EAM (force field) predicts that intermetallic FePt2Ni (P4/mmm) has a cell volume per atom of 13 Å^3/atom.
PET-OMat-S (machine-learned potential) predicts that FeTi2S3Se (Cm) has a cell volume per atom of 16 Å^3/atom.
GGA-PBEsol predicts that zirconium platinum nickel germanide (ZrPt2NiGe4) (Pm) has a cell volume per atom of 16 Å^3/atom.
GGA-PBE predicts that TiO2-II (Pbcn) has a cell volume per atom of 10 Å^3/atom. Measurements on TiO2 (P42/mnm) find a volume of 10.40 Å³/atom (diffraction).
GGA-PBEsol predicts that strontium aluminum hafnium oxide (SrAl2HfO6) (P4/mmm) has a cell volume per atom of 10 Å^3/atom.
GGA-PBEsol predicts that FeSeO4 (Cmcm) (remark: not the ground state) has a cell volume per atom of 11 Å^3/atom.
GGA-PBEsol gives Si5Ge3 (P-43m) (-2.25% uniaxial strain along [110]) a cell volume per atom of 21 Å^3/atom.
PET-OMat-S (machine-learned potential) predicts that GaAl2Sb2As (P3m1) has a cell volume per atom of 28 Å^3/atom.
GGA-PBEsol gives HfZr2SiO8 (Pmmm) (at 7.5 GPa) a cell volume per atom of 11 Å^3/atom.
GGA-PBE gives hexagonal Li3P (P63/mmc) a cell volume per atom of 15 Å^3/atom. Experimentally, it has a volume of 14.63 Å³/atom (167 K, diffraction).
r²SCAN predicts that Ga2AsBi (P-4m2) has a cell volume per atom of 27 Å^3/atom.
MACE-MPA-0 (machine-learned potential) gives palladium sulfide (PdS) (Fm-3m) a cell volume per atom of 16 Å^3/atom. In experiments on PdS (P42/m), the volume is 17.07 Å³/atom (diffraction).
GGA-PBEsol predicts that Ga2AlNP2 (P3m1) has a cell volume per atom of 17 Å^3/atom.
PET-OMAD-S+D3(BJ) (machine-learned potential) gives MgIn2GeO6 (P-6m2) (at 2 GPa) a cell volume per atom of 12 Å^3/atom.
GGA-PBEsol gives rutile NiF2 (P42/mnm) (+2.4% biaxial strain in the (001) plane) a cell volume per atom of 11 Å^3/atom. Measurements on unstrained NiF2 (P42/mnm) find a volume of 11.11 Å³/atom (diffraction).
PET-OMat-S (machine-learned potential) gives cadmium mercury tin sulfide (CdHgSn2S4) (P3m1) (remark: doubtful: it relaxed to a cell whose proportions differ from the given one's by over 8%) a cell volume per atom of 29 Å^3/atom.